Computed values

Al2AsSb (C222), ε_[100] = -4.5%, uniaxial
functional: HSE06@PBE
computed bandgap energy: 1.44 eV

ScNbO4 (P-4m2)
functional: B3LYP
computed bandgap energy: 3.65 eV
measured: ScNbO4 (monoclinic wolframite-type, P2/c): band gap 4.8 eV (powder, UV-vis diffuse reflectance)